Calculated properties

rhombohedral ordered Al0.5InGa0.5O3 (R3)
functional: vdW-DF-cx
effective mass of electrons: 0.21 m₀

orthorhombic MoSb2 (Pnnm)
functional: DFT (PBEsol)
V/N: 23.0 A^3/atom

CdZnTe2 (P3m1)
functional: PET-MAD-S 1.6 (machine-learned potential)
V/N: 31.8 A^3/atom

hexagonal AlBN2 (P-6m2)
functional: GW (G₀W₀@PBEsol)
calculated band gap E_g: 3.97 eV

rhombohedral PbSb2Te4 (R-3m), +4.5% biaxial strain in the (0001) plane
functional: DFT-LDA
remark: doubtful: the gap is so narrow that the bands may be crossed or inverted
calculated band gap E_g: 0.03 eV

monoclinic SnCdGe2N4 (Cm)
functional: PET-MAD-S 1.6 (machine-learned potential)
V/N: 13.6 A^3/atom

trigonal LaLuO3 (lanthanum lutetium oxide) (P3m1), on the lattice of YLuO3
functional: DFT (PBEsol)
static dielectric constant: 15.9
measured: unstrained LaLuO3 (perovskite, Pnma): static permittivity = 22 (single crystal)

tetragonal Cs3PtO2 (P4_2/mnm)
functional: MACE-MPA-0 (machine-learned potential)
V/N: 29.2 A^3/atom

WSTe, two-dimensional crystal
functional: HSE06 hybrid DFT
remark: doubtful
ionisation energy: 3.96 eV

monoclinic ordered NbAs0.25P0.75 (Cc), Cc order with 50% unlike pairs
functional: DFT (PBE)
enthalpy of formation: -0.95 eV per atom

zinc-blende ZnS (F-43m), -2% biaxial strain in the (111) plane
functional: DFT (PBE)
calculated lowest direct band-gap energy E_dir: 2.053 eV
measured: unstrained ZnS (zinc blende, F-43m): band gap = 3.7 eV

rutile-type manganese difluoride
functional: r2SCAN meta-GGA
maximum site-projected spin moment: 4.604 μ_B
measured: ordered moment = 5 μB (rutile, for Mn)

orthorhombic YAlO3 (yttrium orthoaluminate) (Imma)
functional: DFT (PBEsol)
remark: without LO-TO splitting
maximum zone-center phonon frequency (no LO-TO splitting): 760 1/cm

trigonal AgNiAl3 (P3m1)
functional: r2SCAN meta-GGA
calculated band gap E_g: 0.00 eV

trigonal AlSbO4 (aluminum antimonate) (P3_121), +3% biaxial strain in the (0001) plane, other dimensions held
functional: HSE06@PBE
calculated lowest direct band-gap energy E_dir: 4.471 eV

orthorhombic RuMoGe2Si2 (Amm2)
functional: MACE-MPA-0 (machine-learned potential)
Hill shear modulus: 92.76 GPa
VRH-averaged elastic modulus E: 232.8 GPa

orthorhombic Mg2CuO3 (Immm)
functional: BLYP
remark: doubtful
V/N: 10.0 A^3/atom

tetragonal Pt5Rh3 (I4/mmm)
functional: PET-OMat-S (machine-learned potential)
V/N: 15.0 A^3/atom

tetragonal ZnAl2Se4 (zinc aluminum selenide) (I-4), -1% uniaxial strain along [001]
functional: r2SCAN meta-GGA
lowest zone-center optical phonon frequency (negative if imaginary): 85.48 1/cm

YScTaNbO8 (P2), -3.6% uniaxial strain along [001], other dimensions held
functional: DFT (PBEsol)
effective mass of electrons: 2.29 m₀

tetragonal LaLuAl2O6 (I-42m)
functional: r2SCAN+rVV10
hole effective mass (harmonic mean over directions): 1.134 m₀

orthorhombic Co2FeAl (Cmmm)
functional: PBE+D2
maximum site-projected spin moment: 2.766 μ_B
measured: CoFe0.5Al0.5 (Pm-3m): ordered moment = 2.68 μB (film, 10 nm, for Fe, 300 K, XMCD sum rules)

Sn2GeSiSe8 (Cmm2)
functional: DFT-LDA
crystal density: 5.547 g/cm³
average nearest-neighbor distance: 2.503 Å
a-axis length: 8.665 Å
b lattice parameter: 8.712 Å
lattice parameter c: 7.693 Å
average first-shell bond length around the Se site: 2.574 Å

CuSn (P63/mmc), on the lattice of AuSn
functional: PET-OMat-S (machine-learned potential)
bulk elastic modulus: 36 GPa